Calculated properties

Measurements on InN (P63mc) find an electron affinity of 5.8 eV (approximate value). Within DFT (PBE), the (11-20) surface of wurtzite InN (P63mc) (3.6 Å film) is found to have a conduction band minimum below the vacuum level of 4.39 eV. Within DFT (PBEsol), a (10-10) slab of mercury selenide (No. 154) (8.7 Å thick film) is found to have a conduction band minimum below the vacuum level of 4.55 eV. A (111) slab of potassium sulfide (No. 225) (8.3 Å thick film) was studied in HSE06@PBE, where its conduction band minimum below the vacuum level equals 0.97 eV. A (10-10) slab of Ga2InScO6 (No. 164) (8.6 Å thick film) was studied in DFT (PBEsol), where its conduction band minimum below the vacuum level equals 4.51 eV. Experimentally, the (100) surface of Ga2O3 (C2/m) has an electron affinity of 4 eV (single crystal, (100) face, photoemission spectroscopy). Within DFT (PBEsol), a (100) slab of beta-gallium oxide (17.9 Å thick film) is found to have a conduction band minimum below the vacuum level of 4.87 eV. A (11-20) slab of SnGeSSe (No. 160) (6.0 Å thick film) was studied in DFT (PBEsol), where its conduction band minimum below the vacuum level equals 4.08 eV. A (11-20) slab of Pb2STe (No. 156) (8.6 Å thick film) was studied in DFT (PBE), where its conduction band minimum below the vacuum level equals 3.86 eV. A (001) slab of strontium fluoride (No. 62) (14.8 Å thick film) was studied in PBE0@PBE, where its conduction band minimum below the vacuum level equals 0.62 eV. Experiment gives Bi2Te3 (R-3m) an electron affinity of 5.2 eV. Within HSE06@PBE, a sheet of Bi2Te3 (R-3m) (1 layer) is found to have a conduction band minimum below the vacuum level of 4.09 eV. When SnO (P4/nmm) is measured, the electron affinity is 3.8 eV (printed film about 4 nm thick, UPS). A 2D form of alpha-tin monoxide (1-layer-thick film) was studied in PBE+D3(BJ), where its conduction band minimum below the vacuum level equals 2.39 eV. A (11-20) slab of PtSeTe (No. 156) (3.9 Å thick film) was studied in DFT (PBE), where its conduction band minimum below the vacuum level equals 4.14 eV. Within PBE+D3(BJ), a (11-20) slab of GaInN2 (No. 156) (10.1 Å thick film) is found to have a conduction band minimum below the vacuum level of 4.41 eV.